DFT results

Mg₂SnCdSe₄ (C2/m, monoclinic) by GW (G₀W₀@r²SCAN) → computed band gap 0.98 eV
Zr₆MnSn₂ (P6̄2m, hexagonal), at 2 GPa by DFT (LDA) → computed band gap 0.00 eV
ordered SnS₀.₇₅Te₀.₂₅ (Amm2, orthorhombic), +1.6% biaxial strain in the (100) plane by WC → computed band gap 0.00 eV
LiTiCoSn (F4̄3m, cubic) by DFT (LDA) → computed band gap 1.11 eV
Li₈SnGeO₈ (Amm2, orthorhombic) by DFT-PBEsol → computed band gap 3.21 eV
MnFeGe (Pmmn) by optB88-vdW → computed band gap 0.00 eV
C₄H₄Cl₂ (P1̄, triclinic) by DD-RSH-CAM → computed band gap 5.44 eV
LaLuCu₂O₆ (R32, rhombohedral) by PBEsol+D3(BJ) → computed band gap 0.00 eV
TaCo (Pnma, orthorhombic) by hybrid DFT (HSE06) → computed band gap 0.00 eV
tetragonal PbO by hybrid DFT (HSE06) → computed band gap 1.89 eV [expt.: band gap 1.9 eV (tetragonal, indirect)]
Al2SSe2 (I41md), -3.6% uniaxial strain along [110], other dimensions held by MGGAC → computed band gap 3.58 eV
Ne (P63/mmc), at 1.5 GPa by r²SCAN+D3(BJ) → computed band gap 13.62 eV [expt.: Ne (Fm-3m) at ambient pressure: optical gap 17.36 eV (n=1 exciton in VUV absorption)]